Simulation summary

Cd2HgZn3S6 (P3m1) | optB86b-vdW | formation energy -0.69 eV/atom
Al2SSe2 (C2/m) | r²SCAN | theoretical band gap 1.56 eV
CaPdF6 (Fm-3m), with the lattice vectors of SrPdF6 | r²SCAN | static dielectric constant 6.7
YMn2Ga2C (P4/mmm), -2% [100] uniaxial strain | MACE-MPA-0 (machine-learned potential) | volume 14.2 Å³/atom
MgCdHgTe3 (Imm2) | GGA-PBEsol (remark: doubtful) | static dielectric constant 13.4
Ag4Si (I-42m) | r²SCAN | formation energy 0.10 eV/atom
L10 MnPd, +0.5% (001) biaxial strain | GGA-PBEsol | volume 14.0 Å³/atom; vs experimental value: unstrained MnPd (P4/mmm): volume = 14.84 Å³/atom (diffraction)
Sr2YFeO6 (Fm-3m) | r²SCAN (remark: not the ground state) | net magnetic moment 0.30 μB/atom
Ti4WCo3 (P4/mmm) | EAM (force field) | volume 14.9 Å³/atom
Sc2WN4 (Fddd) | r²SCAN | density 6.047 g/cm³ | mean distance to the nearest neighbour 1.935 Å | lattice constant a 6.265 Å | lattice constant b 10.01 Å | lattice constant c 11.55 Å | mean distance from the Sc site to its 6 nearest neighbours 2.283 Å
SnMoS3Te (P3m1) | HSE06+D3(BJ) (remark: doubtful) | density of states within about 0.2 eV of the Fermi level 0.217 states/eV per atom
Hf6MoWCo4 (I4/mmm) | r²SCAN | volume 16.4 Å³/atom
MgCaGe2P4 (I-4) | r²SCAN | mean electron effective mass 0.27 m_e
CsRb3Pd2H8 (P-4) | r²SCAN | density 3.297 g/cm³ | mean distance to the nearest neighbour 2.035 Å | lattice constant a 5.961 Å | lattice constant c 8.650 Å | mean distance from Cs to its 8 nearest neighbours 3.102 Å | mean distance from Rb to its 8 nearest neighbours 3.020 Å
Zn2ZrO4 (Pbam) | GGA-PBEsol | static dielectric constant 26.9
LaPdSn (P63/mmc) | r²SCAN | elastic Debye temperature 208.6 K